DFT results

DFT (r2SCAN) predicts that Mg2SnSiO6 [R3] has a Voigt–Reuss–Hill shear modulus of 102.9 GPa, a Young's modulus (Voigt–Reuss–Hill average) of 258.5 GPa, an elastic constant C11 of 373.9 GPa, an elastic constant C12 of 142.7 GPa and an elastic constant C13 of 76.86 GPa. DFT (PBEsol) gives AlN a Voigt–Reuss–Hill shear modulus of 120.2 GPa, a Young's modulus (Voigt–Reuss–Hill average) of 300.8 GPa, an elastic constant C11 of 380.7 GPa, an elastic constant C12 of 136.0 GPa and an elastic constant C13 of 106.0 GPa. Experiment gives AlN (P63mc) a shear modulus of 137 GPa (ceramic, 298 K), a Young's modulus of 300 GPa (technical ceramic, density 3.0 g/cm3), a C11 of 410 GPa (wurtzite, 300 K), a C12 of 140 GPa and a C13 of 100 GPa. rigid-ion Morse (force field) predicts that Sr2ZrSnO6 [Pmm2] (remark: doubtful) has a Voigt–Reuss–Hill shear modulus of 97.43 GPa, a Young's modulus (Voigt–Reuss–Hill average) of 245.0 GPa, a Poisson's ratio νH in the Hill approximation of 0.258, a longitudinal acoustic velocity (polycrystalline average) of 7.217 km/s, a speed of sound (shear waves, polycrystal) of 4.125 km/s and a Debye temperature from elastic constants of 566.8 K. rigid-ion Morse (force field) predicts that Zn5CaO6 [P31m] has a Voigt–Reuss–Hill shear modulus of 31.06 GPa, a Young's modulus (Voigt–Reuss–Hill average) of 86.43 GPa, an elastic constant C11 of 183.1 GPa, an elastic constant C12 of 125.2 GPa, an elastic constant C13 of 111.6 GPa and an elastic constant C33 of 146.9 GPa. MACE-MPA-0 (machine-learned potential) gives Ta2TiC2Si [P-3m1] a Voigt–Reuss–Hill shear modulus of 61.78 GPa, a Young's modulus (Voigt–Reuss–Hill average) of 166.8 GPa, an elastic constant C11 of 318.9 GPa, an elastic constant C12 of 124.8 GPa, an elastic constant C13 of 131.9 GPa and an elastic constant C33 of 257.7 GPa. PET-OMat-S (machine-learned potential) predicts that CdAgLi2 [F-43m] has a Voigt–Reuss–Hill shear modulus of 7.82 GPa, a Young's modulus (Voigt–Reuss–Hill average) of 22.04 GPa, an elastic constant C11 of 41.21 GPa, an elastic constant C12 of 39.80 GPa and an elastic constant C44 of 22.80 GPa. PET-OMAD-S (machine-learned potential) gives K2TiAs2 [Ibam] a Voigt–Reuss–Hill shear modulus of 9.45 GPa, a Young's modulus (Voigt–Reuss–Hill average) of 24.93 GPa, a Poisson's ratio νH in the Hill approximation of 0.319, a longitudinal acoustic velocity (polycrystalline average) of 3.452 km/s, a speed of sound (shear waves, polycrystal) of 1.779 km/s and a Debye temperature from elastic constants of 189.4 K. GFN1-xTB (tight binding) predicts that Ga5InP3As3 [Pm] has a Voigt–Reuss–Hill shear modulus of 30.78 GPa and a Young's modulus (Voigt–Reuss–Hill average) of 79.77 GPa. SevenNet-l3i5 (machine-learned potential) gives rocksalt InAs [Fm-3m] a Voigt–Reuss–Hill shear modulus of 21.51 GPa, a Young's modulus (Voigt–Reuss–Hill average) of 57.43 GPa, an elastic constant C11 of 103.1 GPa, an elastic constant C12 of 35.46 GPa and an elastic constant C44 of 15.76 GPa. In the lab, InAs (F-43m) shows a Young's modulus of 76 GPa (polycrystal). In the lab, InAs (zincblende, F-43m) shows a shear modulus of 31.4 GPa (isotropic polycrystal average). SevenNet-0 (machine-learned potential) predicts that ordered K0.5Na0.5GaO2 [P1] has a Voigt–Reuss–Hill shear modulus of 48.86 GPa, a Young's modulus (Voigt–Reuss–Hill average) of 128.2 GPa, a Γ-point frequency of the computational cell's topmost phonon branch of 546.5 cm^-1, a ΔE relative to the C2/m configuration of 0.780 meV atom⁻¹, a Poisson's ratio νH in the Hill approximation of 0.312 and a longitudinal acoustic velocity (polycrystalline average) of 6.202 km/s. DFT (r2SCAN) gives GeSi3 [P-4m2] a Voigt–Reuss–Hill shear modulus of 66.18 GPa, a Young's modulus (Voigt–Reuss–Hill average) of 159.8 GPa, an elastic constant C11 of 187.4 GPa, an elastic constant C12 of 28.61 GPa and an elastic constant C13 of 56.91 GPa. PET-MAD-S 1.6 (machine-learned potential) gives ordered Mg0.75Cd0.25S0.75Se0.25 [Amm2] a Voigt–Reuss–Hill shear modulus of 18.95 GPa, a Young's modulus (Voigt–Reuss–Hill average) of 51.07 GPa, a Poisson's ratio νH in the Hill approximation of 0.348, a longitudinal acoustic velocity (polycrystalline average) of 5.122 km/s, a speed of sound (shear waves, polycrystal) of 2.474 km/s and a Debye temperature from elastic constants of 286.4 K. DFT (PBE) predicts that Ca2SiCO6 [R32] has a Voigt–Reuss–Hill shear modulus of 30.15 GPa, a Young's modulus (Voigt–Reuss–Hill average) of 78.88 GPa, an elastic constant C11 of 140.9 GPa, an elastic constant C12 of 56.59 GPa and an elastic constant C13 of 44.17 GPa. rev-vdW-DF2 gives H2NiO2 [P-3m1] (started as C2/m) a Voigt–Reuss–Hill shear modulus of 41.35 GPa, a Young's modulus (Voigt–Reuss–Hill average) of 102.4 GPa, an elastic constant C11 of 172.5 GPa, an elastic constant C12 of 70.79 GPa, an elastic constant C13 of 28.79 GPa and an elastic constant C33 of 67.89 GPa. LAK gives cubic GeTe a Voigt–Reuss–Hill shear modulus of 38.58 GPa, a Young's modulus (Voigt–Reuss–Hill average) of 89.00 GPa, a Poisson's ratio νH in the Hill approximation of 0.153, a longitudinal acoustic velocity (polycrystalline average) of 4.019 km/s and a speed of sound (shear waves, polycrystal) of 2.572 km/s. Experiment gives GeTe (R3m) a shear modulus of 23.4 GPa (ultrasonic pulse-echo time of flight) and a longitudinal speed of sound of 2.98 km/s (polycrystal, 300 K, resonant ultrasound). Experiment gives GeTe (rhombohedral, R3m) a Young's modulus of 58.5 GPa (ceramic, 300 K, derived from ultrasonic sound velocities), a Poisson's ratio of 0.25 (ceramic, 300 K, derived from ultrasonic sound velocities) and a transverse speed of sound of 1.959 km/s (ceramic, 300 K, ultrasonic flaw detector). DFT (PBEsol) predicts that BaPbSn2O6 [P4/mmm] has a Voigt–Reuss–Hill shear modulus of 90.33 GPa, a Young's modulus (Voigt–Reuss–Hill average) of 227.4 GPa, an elastic constant C11 of 285.4 GPa, an elastic constant C12 of 94.52 GPa and an elastic constant C13 of 91.03 GPa. DFT (PBEsol) predicts that Sr [C2/m] (remark: doubtful: differences from other cells or methods may come from unequal k-meshes, smearings or other settings) has a Voigt–Reuss–Hill shear modulus of 6.93 GPa and a Young's modulus (Voigt–Reuss–Hill average) of 17.56 GPa. In experiments on Sr (fcc, Fm-3m), the shear modulus is 6.08 GPa (298 K, annealed). In experiments on Sr (α (A1), Fm-3m), the Young's modulus is 15.7 GPa (298 K). PET-OMAD-S (machine-learned potential) gives RuSb4 [P-1] a Voigt–Reuss–Hill shear modulus of 43.98 GPa, a Young's modulus (Voigt–Reuss–Hill average) of 112.5 GPa, a Poisson's ratio νH in the Hill approximation of 0.279, a longitudinal acoustic velocity (polycrystalline average) of 4.292 km/s, a speed of sound (shear waves, polycrystal) of 2.378 km/s and a Debye temperature from elastic constants of 269.3 K. PET-OMat-S (machine-learned potential) gives Sn2Si [P3m1] a Voigt–Reuss–Hill shear modulus of 26.58 GPa, a Young's modulus (Voigt–Reuss–Hill average) of 66.36 GPa, an elastic constant C11 of 82.04 GPa, an elastic constant C12 of 25.92 GPa, an elastic constant C13 of 22.06 GPa and an elastic constant C33 of 91.70 GPa. DFT (PBE) predicts that ordered In0.5Ga0.5As [P3m1] (remark: doubtful) has a Voigt–Reuss–Hill shear modulus of 28.32 GPa, a Young's modulus (Voigt–Reuss–Hill average) of 72.05 GPa, an elastic constant C11 of 90.49 GPa, an elastic constant C12 of 39.01 GPa, an elastic constant C13 of 24.89 GPa and an elastic constant C33 of 116.0 GPa. DFT (r2SCAN) predicts that CuAu-ordered In0.5Ga0.5Sb [P-4m2] (remark: doubtful) has a Voigt–Reuss–Hill shear modulus of 25.19 GPa, a Young's modulus (Voigt–Reuss–Hill average) of 63.58 GPa, an elastic constant C11 of 81.33 GPa, an elastic constant C12 of 20.52 GPa, an elastic constant C13 of 31.68 GPa and an elastic constant C33 of 69.83 GPa. DFT (PBE) predicts that ordered Cd0.5Hg0.5Te [R3m] has a Voigt–Reuss–Hill shear modulus of 13.02 GPa, a Young's modulus (Voigt–Reuss–Hill average) of 34.71 GPa, an elastic constant C11 of 56.20 GPa, an elastic constant C12 of 26.28 GPa, an elastic constant C13 of 22.16 GPa and an elastic constant C33 of 58.83 GPa. PET-MAD-S 1.6+D3(BJ) (machine-learned potential) predicts that Ga5InTe6 [Cm] has a Voigt–Reuss–Hill shear modulus of 15.74 GPa, a Young's modulus (Voigt–Reuss–Hill average) of 38.85 GPa and a Poisson's ratio νH in the Hill approximation of 0.234. MACE-MPA-0 (machine-learned potential) predicts that CrTa [Cmmm] has a Voigt–Reuss–Hill shear modulus of 92.10 GPa, a Young's modulus (Voigt–Reuss–Hill average) of 244.9 GPa, a Poisson's ratio νH in the Hill approximation of 0.330, a longitudinal acoustic velocity (polycrystalline average) of 5.303 km/s, a speed of sound (shear waves, polycrystal) of 2.673 km/s and a Debye temperature from elastic constants of 361.8 K. DFT (PBEsol) gives β-HgS [F-43m] (on the lattice of CdS) a Voigt–Reuss–Hill shear modulus of 14.69 GPa, a Young's modulus (Voigt–Reuss–Hill average) of 41.21 GPa, an elastic constant C11 of 80.33 GPa, an elastic constant C12 of 65.65 GPa, an elastic constant C44 of 23.30 GPa and a Poisson's ratio νH in the Hill approximation of 0.403. Measurements on unstrained HgS (cubic, F-43m) find a C11 of 81.3 GPa and a C44 of 26.4 GPa. Measurements on unstrained HgS (β, F-43m) find a C12 of 62.2 GPa (300 K). PET-MAD-S 1.6+D3(BJ) (machine-learned potential) gives Y4As2Se3 [P-6m2] a Voigt–Reuss–Hill shear modulus of 26.70 GPa, a Young's modulus (Voigt–Reuss–Hill average) of 70.33 GPa, an elastic constant C11 of 114.7 GPa, an elastic constant C12 of 62.99 GPa, an elastic constant C13 of 25.43 GPa and an elastic constant C33 of 122.5 GPa. PET-OMat-S (machine-learned potential) predicts that LiGaSTe [Aem2] has a Voigt–Reuss–Hill shear modulus of 17.10 GPa and a Young's modulus (Voigt–Reuss–Hill average) of 42.95 GPa. MACE-MPA-0 (machine-learned potential) predicts that TaNbC2 [Pmm2] has a Voigt–Reuss–Hill shear modulus of 87.64 GPa, a Young's modulus (Voigt–Reuss–Hill average) of 240.7 GPa, a Poisson's ratio νH in the Hill approximation of 0.373, a longitudinal acoustic velocity (polycrystalline average) of 6.409 km/s, a speed of sound (shear waves, polycrystal) of 2.884 km/s and a Debye temperature from elastic constants of 426.1 K. MACE-MPA-0 (machine-learned potential) predicts that Ir3PtGeSi3 [Pm] has a Voigt–Reuss–Hill shear modulus of 88.89 GPa, a Young's modulus (Voigt–Reuss–Hill average) of 232.6 GPa, a Poisson's ratio νH in the Hill approximation of 0.308, a longitudinal acoustic velocity (polycrystalline average) of 5.002 km/s, a speed of sound (shear waves, polycrystal) of 2.633 km/s and a Debye temperature from elastic constants of 355.1 K. DFT (LDA) predicts that Mo2O5 [Cmmm] has a Voigt–Reuss–Hill shear modulus of 85.99 GPa, a Young's modulus (Voigt–Reuss–Hill average) of 231.2 GPa, a Γ-point frequency of the computational cell's topmost phonon branch of 785.4 cm^-1 and a Poisson's ratio νH in the Hill approximation of 0.344. DFT (PBE) predicts that TaLaO4 [Cmmm] has a Voigt–Reuss–Hill shear modulus of 56.00 GPa and a Young's modulus (Voigt–Reuss–Hill average) of 149.6 GPa. DFT (LDA) gives BiSbSTe2 [R3m] a Voigt–Reuss–Hill shear modulus of 29.29 GPa, a Young's modulus (Voigt–Reuss–Hill average) of 73.81 GPa, an elastic constant C11 of 94.88 GPa, an elastic constant C12 of 29.19 GPa and an elastic constant C13 of 37.46 GPa.